Compound  Symmetry  System  Functional  Remark  Theoretical electronic band gap [eV]  lab value
CInZr2  P63/mmc  same cell size and shape as Ti2InC  DFT-PBE  -  0.00  -
AlC2ScZn  P-4m2  at a pressure of 4.5 GPa  DFT-PBE  -  0.57  -
GaLa2O6Ti  P4/mmm  -  r2SCAN+D3(BJ)-ATM  -  0.00  -
NbS2Se2W  P3m1  +2% (0001) biaxial strain  DFT (LDA)  -  0.00  -
BGaO2S  Ima2  -  HSE06@PBE  -  2.70  -
Ca3F8Pb  Pm-3m  -  BLYP  -  5.17  -
pyrargyrite silver thioantimonite  -  (0001) in-plane biaxial strain of -2.4%, no out-of-plane cell relaxation  DFT-PBEsol  -  0.17  unstrained Ag3SbS3 (pyrargite, R3c): optical gap = 1.93 eV (single crystal, 300 K, absorption edge)
33R-silicon carbide  R3m  uniaxial strain ε = +0.8% along [0001]  hybrid DFT (HSE06)  -  2.85  unstrained SiC (33R, R3m): band gap = 3.0 eV (4.2 K)
Cd3F8Sr  Pm-3m  -  GW (G0W0@PBE)  -  6.11  -
cadmium thioaluminate  I-4  at a pressure of 4 GPa  DFT-PBE  -  3.18  CdAl2S4 (I-4) at ambient pressure: band gap = 3.94 eV (single crystal, 85 K, transmittance and reflectance)
Ta2O5  Pmm2  -  DFT-PBEsol  -  1.98  Ta2O5 (phase not stated): band gap = 3.9 eV
MnPTe3  -  2D form, ε_biax = +3% in plane  DFT (LDA)  -  0.00  -
MgGeN2  P3m1  on the lattice of MgSiN2  hybrid DFT (HSE06)  -  1.95  MgGeN2 (Pna21): band gap = 4.28 eV (film, optical transmittance)
W3MoSe8  Cmcm  -  HSE06@PBE  -  1.28  -
AuBr2ClCs  Cm  at a pressure of 2 GPa  DFT-PBE  -  0.25  -
In2GaAlAs4  Pmm2  on the lattice of In2GaAlSb4  DFT-PBE  -  0.00  -
ordered Ge0.5Si0.5O2  Cmmm  uniaxial strain ε = +2% along [010]  r2SCAN0  -  6.21  -
SSeZr  P-3m1  -  PBE+D3(BJ)  doubtful: the gap is so narrow that the bands may be crossed or inverted  0.05  band gap = 1.46 eV (single crystal, n-type, approximate)
C4HfNb2Ta  C2/m  -3% (001) biaxial strain  DFT-PBEsol  -  0.00  -
KLiTa2O6  R3  -  DFT-PBEsol  -  2.82  -
ZrSi2GeO8  P-1  at 12 GPa  DFT-PBEsol  -  2.80  -
CuAu-ordered In0.5Ga0.5Sb  -  -4.5% (110) biaxial strain  DFT-PBEsol  -  0.00  unstrained In0.5Ga0.5Sb (alloy, F-43m): band gap = 0.43 eV
cadmium indium selenide  P-42m  +1% (001) biaxial strain  DFT (r2SCAN)  -  1.32  unstrained CdIn2Se4 (α, P-42m): band gap = 1.55 eV (indirect, photoconductivity)
CdSnPBi  R3m  -  WC  -  0.00  -